Simulation summary

According to TPSS, a 2D sheet of monoclinic aluminium chloride (#12) (1 layer thick) has an electron affinity of 2.13 eV.

At the HSE06@PBE level, rhombohedral BeZnSe2 (#160) shows a calculated widest gap near the Fermi level of 3.308 eV and a calculated gap between filled and empty levels of 3.308 eV.

According to PBE+D2, the (100) surface of FeB-type TiSi (Pnma) (9.7 Å film) has a density of states within about 0.2 eV of the Fermi level of 0.560 states/eV per atom.

At the PBE level, cubic tin disulfide (001) (#227) (d_slab = 5.3 Å) shows an electron affinity of 4.78 eV. When SnS2 (2H polytype, hexagonal layered, P-3m1) is measured, the electron affinity is 4.16 eV (single crystal, (001) face, 300 K, IPES and XPS secondary electron cut-off).

At the PBE level, rhombohedral thallium bismuth selenide (11-20) (#166) (d_slab = 6.5 Å) shows a work function of 4.32 eV. Experimentally, TlBiSe2 (R-3m) has a work function of 4.7 eV ((001) face, 300 K, He I photoemission with sample bias).

According to r2SCAN, a 2D sheet of ordered Zr0.5Ti0.5S1.25Se0.75 (remark: doubtful: it includes the strain energy of another functional's geometry) has a formation energy of -1.54 eV/atom.

According to PBEsol, hexagonal close-packed rhodium metal (0001) (d_slab = 15.2 Å) has a density of states within about 0.2 eV of the Fermi level of 1.763 states/eV per atom.

At the PBE level, corundum-type titanium(III) oxide (0001) (#167) (d_slab = 4.6 Å) (remark: doubtful: it includes the strain energy of another functional's geometry) shows a surface energy of 1.12 J/m2.

At the MACE-MPA-0 (machine-learned potential) level, monoclinic ordered MgS0.75Te0.25 (#6) shows an elastic Debye temperature of 285.5 K.

At the PET-MAD-S 1.6 (machine-learned potential) level, the (11-20) surface of BiSb3 (R3m) (8.8 Å film) shows a surface energy of 0.41 J/m2.

At the PBE0@PBE level, the (010) surface of Si2GeN4 (P21/m) (5.9 Å film) shows a calculated smallest direct gap of 3.730 eV.

According to HSE06@PBE, As at the Se position in a sheet of ordered AlSe0.5S0.5 (1 in every 9 substituted) (remark: doubtful) has an electron affinity of 4.98 eV.

According to PBEsol, N at the O position (site 1 of 3) in orthorhombic Ti3SnO8 (#71) (with 3.12% nitrogen) has a net spin moment of the cell of 1 μB and a largest spin moment on one atom of 0.566 μB.

At the PBEsol level, a 2D sheet of Mo2WS3Te3 (remark: doubtful: it includes the strain energy of another functional's geometry) shows an energy of mixing from MoSTe and WSTe as such sheets of -2.612 meV/atom.

At the PBE level, trigonal GaSc2N3 (10-10) (#164) (d_slab = 8.2 Å) shows a mean distance to the nearest neighbour of 2.032 Å, a distance between the film's outermost nuclei of 7.120 Å and a shortest distance between two atoms of 1.913 Å.

At the LDA level, a neutral Pd vacancy defect in tetragonal palladium silicide (#139) (+1.5% biaxial (001) strain, 24-atom supercell, Si-rich conditions) (remark: doubtful: it includes the strain energy of another functional's geometry) shows a formation energy of 1.19 eV.